When TaOI2 (C2/m) is measured, the volume is 26.61 Å³/atom (293 K, diffraction). We ran HSE06+D3 on TaOI2 in C2/m and found that its volume is 27 Å³/atom.
We ran GFN1-xTB (tight binding) on Ga5AlAs6 in P31m and found that its volume is 24 Å³/atom.
Measurements on VO (Fm-3m) find a volume of 8.57 Å³/atom (diffraction). When VO (vanadium monoxide) in R-3m is calculated with SOGGA, the volume is 9 Å³/atom.
When W2Mo in P4/mmm is calculated with MACE-MPA-0 (machine-learned potential), the volume is 16 Å³/atom.